Within GGA-PBEsol, CdTa2O6 (C2/m) is found to have an incompressibility of 116 GPa.

Within LDA, ordered Hf$_{0.5}$Ti$_{0.5}$O$_2$ (Pc) (remark: doubtful: it includes the strain energy of another functional's geometry) is found to have a formation enthalpy of -3.69 eV per atom. As measured, HfTiO4 (orthorhombic alpha-PbO2 type, disordered, Pbcn) has a formation enthalpy of -2034 kJ/mol (powder, 298 K, oxide-melt solution calorimetry with tabulated oxide enthalpies).

Within HSE06@PBE, the (1 0 0) face of monoclinic GaAlO$_3$ (C2/m) (11.8 Å film) is found to have a calculated bandgap energy of 5.07 eV. When GaAlO3 (alloy, R-3c) is measured, the band gap is 6.45 eV (film, XPS energy-loss onset).

A sheet of SnSSe (Cm) (1 layer) was studied in HSE (remark: doubtful), where its ionization potential equals 6.64 eV.

The (0001) face of NiSi$_2$ (P-3m1) (15.9 Å film) was studied in revPBE, where its DOS near E$_F$ (about ±0.2 eV) equals 0.431 states/eV per atom.

ordered AlP$_{0.5}$As$_{0.5}$ (R3m) was studied in GGA-PBE (remark: without LO-TO splitting), where its highest-frequency Γ mode without LO–TO splitting equals 409 cm⁻¹.

Within GGA-PBEsol, Na substituting for Ag (Na$_\text{Ag}$) in AgBiMo$_2$O$_8$ (I-4) (1 in 4) is found to have an a-axis lattice constant of 5.259 angstrom, a c of 11.39 angstrom, an average distance from the dopant site to its 8 nearest neighbors of 2.495 angstrom and an atomic volume change ΔΩ/Ω$_0$ of -0.064 %.

A neutral Li-on-Mg antisite defect (Li$_\text{Mg}$) in LiMgH$_3$ (R3c) (70-atom cell) was studied in GGA-PBE, where its average nearest-neighbor outward relaxation at the defect site equals 0.013 angstrom and its largest displacement magnitude among host-lattice atoms equals 0.121 angstrom.

Within HSE, GeSi2N4 (I-42d) is found to have a calculated largest spacing between adjacent energy levels near the Fermi level of 4.666 eV and a calculated occupied-unoccupied gap of 4.666 eV.

ordered Sn$_{0.75}$Ge$_{0.25}$O$_2$ (I-42m) was studied in r²SCAN, where its largest normal-mode wavenumber at the simulation cell's Brillouin-zone center equals 774.7 cm⁻¹.

Within GGA-PBEsol, the (110) surface of rock-salt LiCl (Fm-3m) (3.6 Å film) is found to have an ionization potential of 7.00 eV.

CoPtNi (P3m1) was studied in GGA-PBEsol, where its DOS near E$_F$ (about ±0.4 eV) equals 1.190 states/eV per atom, its spin polarisation near the Fermi level equals -63.82 % and its maximum local spin moment equals 1.820 μ_B.

Within GGA-PBE, a (11-20)-oriented film of CoNiGeSi$_3$ (about 8 Å thick, with Pt for the outermost Co) is found to have a DOS near E$_F$ (about ±0.2 eV) of 0.195 states/eV per atom.

A neutral W-on-Se antisite (next to 3 W) in TaWSe4 (P-6m2) (24-atom cell) was studied in rev-vdW-DF2, where its average nearest-neighbor outward relaxation at the defect site equals -0.182 angstrom and its largest displacement magnitude among host-lattice atoms equals 0.198 angstrom.

A neutral vacant P site (Va$_\text{P}$) (site 1 of 6) in In$_5$AlP$_6$ (P3m1) (36-atom cell) was studied in GGA-PBE, where its calculated occupied-unoccupied gap equals 0.000 eV.

Within GGA-PBEsol, the (11-20) surface of delafossite PdCoO2 (R-3m) (4.2 Å film) is found to have a workfunction of 4.59 eV. As measured, PdCoO2 (R-3m) has a work function of 7.8 eV (single crystal, (0001) face, scanning tunnelling microscopy).

Within MACE-MPA-0 (machine-learned potential), Zr$_4$O$_4$TeS$_3$ (R3) is found to have a formation enthalpy of -2.39 eV per atom.

A neutral Bi-on-Mn antisite defect (Bi$_\text{Mn}$) (site 1 of 2) in MnBi$_2$Se$_4$ (P-1) (28-atom cell) was studied in GGA-PBEsol (remark: not the ground state), where its average nearest-neighbor outward relaxation at the defect site equals 0.213 angstrom and its largest displacement magnitude among host-lattice atoms equals 0.300 angstrom.

TaWO$_4$ (Cmmm) was studied in GGA-PBEsol (remark: doubtful: the cell's symmetry or starting geometry may have kept it from a lower structure), where its DOS near E$_F$ (about ±0.4 eV) equals 0.402 states/eV per atom.

A neutral Ti vacancy (next to 6 N) in Ti5CN4 (C2/m) (30-atom cell, from the pure elements) was studied in rev-vdW-DF2 (remark: doubtful: it includes the strain energy of another functional's geometry), where its E$_{form}$ equals 3.73 eV.

TiVSi$_4$ (P2/c) was studied in PET-OMat-S (machine-learned potential) (remark: without LO-TO splitting), where its highest-frequency Γ mode without LO–TO splitting equals 446 cm⁻¹.

Within LDA, a neutral Hf-on-Ti antisite defect (Hf$_\text{Ti}$) in Hf$_2$AlTiC$_4$ (Pmmm) (32-atom cell, from the pure elements) is found to have an E$_{form}$ of -0.27 eV.

Within LDA, a neutral vacant Mo site (Va$_\text{Mo}$) in TaMoSe$_4$ (Cm) (36-atom cell) is found to have a DOS near E$_F$ (about ±0.4 eV) of 0.420 states/eV per atom.

Co$_3$Al$_4$ (Cm) was studied in EAM (force field), where its incompressibility equals 92 GPa.